Simulation summary

Calculations on Cs2NaInH6 [Fm-3m, no. 225] with DFT-r2SCAN yield a computed smallest direct gap of 2.167 eV.
With DFT-HSE06, we obtain for Ba2OTe [P4/nmm, no. 129] a computed smallest direct gap of 2.647 eV. In the lab, Ba2OTe (P4/nmm) shows a band gap of 2.93 eV (single crystal, optical absorption edge).